DFT results

[r²SCAN] CaLuAlO4 in P4/nmm: cell volume per atom = 11.0 A^3/atom
[r2SCANh] Sillén X1 phase BaBiO2Br: cell volume per atom = 23.2 A^3/atom
[r²SCAN] CsK2Ho(PO4)2 in P-3m1: cell volume per atom = 15.7 A^3/atom [measured: volume = 16.04 Å³/atom (293 K, diffraction)]
[r2SCAN+rVV10] RaBe2SeBr4 in P-421m: cell volume per atom = 27.3 A^3/atom
[r2SCAN+rVV10] EuSO4 in I41/a: cell volume per atom = 12.5 A^3/atom
[r²SCAN] VFeCoBe in R-3m: cell volume per atom = 10.0 A^3/atom
[r²SCAN] Cs2PbSn in Pmmn: cell volume per atom = 50.3 A^3/atom
[r²SCAN] SrBe2TeO6 in R-3: cell volume per atom = 11.9 A^3/atom
[r²SCAN] NiMnSe2 in P-3m1: cell volume per atom = 17.8 A^3/atom
[r²SCAN] Li2RuZn3 in P-3m1: cell volume per atom = 13.5 A^3/atom
[r²SCAN] hexagonal close-packed Pb: cell volume per atom = 30.9 A^3/atom [measured: volume = 29.31 Å³/atom (diffraction)]
[r2SCAN+rVV10] ordered CaSe0.25S0.75 in Cmmm: cell volume per atom = 23.6 A^3/atom
[r²SCAN] Li3Mn4Ni4Ge4 in P-43m: cell volume per atom = 12.7 A^3/atom
[r2SCAN+rVV10] LaNiSb2 in P4/nmm: cell volume per atom = 24.3 A^3/atom
[r²SCAN] BeV2O6 in C2/c: cell volume per atom = 14.2 A^3/atom
[r²SCAN] CuFeTeSe in I212121: cell volume per atom = 23.6 A^3/atom
[r2SCAN+rVV10] PbTiBr6 in R-3: cell volume per atom = 30.2 A^3/atom
[r²SCAN] K9Pb in P-1: cell volume per atom = 68.7 A^3/atom
[r²SCAN] Nb4B3C2 in Cmcm: cell volume per atom = 10.6 A^3/atom [measured: volume = 10.55 Å³/atom (diffraction)]
[PBE0] RbLiBeF4 in Pna21: cell volume per atom = 14.6 A^3/atom
[r2SCAN0] K3BF6 in I4/m: cell volume per atom = 13.5 A^3/atom
[r2SCAN+rVV10] Ag2HgO2 in P41212: cell volume per atom = 15.7 A^3/atom [measured: volume = 16.05 Å³/atom (diffraction)]
[r²SCAN] Na3CoFeO5 in C2: cell volume per atom = 13.5 A^3/atom
[r²SCAN] Li3TaO4 in P2/c: cell volume per atom = 9.3 A^3/atom [measured: Li3TaO4 (C2/c): volume = 9.43 Å³/atom (293 K, diffraction)]
[GGA-PBE] Gd2Cu7 in Cmcm: cell volume per atom = 15.7 A^3/atom
[r2SCAN+U] CaNiO2 in R-3m: cell volume per atom = 11.1 A^3/atom
[r²SCAN] Ce2YScO6 in P21/c: cell volume per atom = 14.1 A^3/atom
[r2SCAN+rVV10] Tl2Cu8S7 in I-4m2: cell volume per atom = 17.6 A^3/atom
[r²SCAN] Zr5Si3 in I4/mcm: cell volume per atom = 19.1 A^3/atom [measured: Zr5Si3 (P63/mcm): volume = 18.71 Å³/atom (diffraction)]
[r²SCAN] NaInSn in F-43m: cell volume per atom = 28.4 A^3/atom
[r²SCAN] LaRu3Ge2 in P6/mmm: cell volume per atom = 17.6 A^3/atom
[GGA-PBE] Te in Pm-3m: cell volume per atom = 32.8 A^3/atom [measured: Te (P3221): volume = 33.77 Å³/atom (diffraction)]